PET-OMAD-S+D3(BJ) (machine-learned potential) gives AlB2As3 (space group P-3m1) an average volume per atom of 15.7 Å3/atom.

GGA-PBEsol predicts that In2GaAlO6 (space group Cm) has an average volume per atom of 11.6 Å3/atom.

r2SCAN meta-GGA predicts that AlCo6Ir2Ta3 (space group Cm) has an average volume per atom of 13.1 Å3/atom.

PET-MAD-S 1.6 (machine-learned potential) gives Mo2ReTaP4 (space group Pmm2) (biaxially strained by -2% in the (001) plane) an average volume per atom of 14.3 Å3/atom.

PBE+D3(BJ) gives ordered Zr0.5Ti0.5SnS4 (space group P2/m) (biaxially strained by +0.8% in the (001) plane) an average volume per atom of 21.6 Å3/atom.

SevenNet-0 (machine-learned potential) predicts that Hf2Zr2NbN5 (space group R3m) (-1.5% biaxial strain in the (0001) plane) has an average volume per atom of 11.7 Å3/atom.

GGA-PBE gives ordered Mg0.375Zn0.625O (space group Imm2) an average volume per atom of 12.9 Å3/atom.

CHGNet 0.3.0 (machine-learned potential) predicts that Fe2BiScO6 (space group R3) has an average volume per atom of 12.1 Å3/atom.

GGA-PBE predicts that Ga5Al2P2As5 (space group R3m) (+1.5% uniaxial strain along [1-100]) has an average volume per atom of 23.0 Å3/atom.

GGA-PBE predicts that WMoN2 (space group Pnnm) (-1.6% biaxial strain in the (001) plane) has an average volume per atom of 10.0 Å3/atom.

GFN1-xTB (tight binding) gives TaTi4C2N3 (space group R3m) an average volume per atom of 9.0 Å3/atom.

GGA-PBE predicts that ordered Sc0.5In0.5N (space group P4/mmm) (ε_[001] = -1.5%, uniaxial) has an average volume per atom of 12.3 Å3/atom.

GGA-PBE gives BiIn (space group P63mc) an average volume per atom of 40.2 Å3/atom. As measured, BiIn (P4/nmm) has a volume of 29.88 Å³/atom (diffraction).

rSCAN gives RuTiTe (space group F-43m) an average volume per atom of 18.9 Å3/atom.

rVV10 predicts that Sn4C9Si3 (space group P3m1) (biaxially strained by +0.8% in the (0001) plane) has an average volume per atom of 13.5 Å3/atom.

GGA-PBE predicts that CoRu2Hf3As3 (space group Amm2) (biaxially strained by +0.75% in the (001) plane) has an average volume per atom of 16.0 Å3/atom.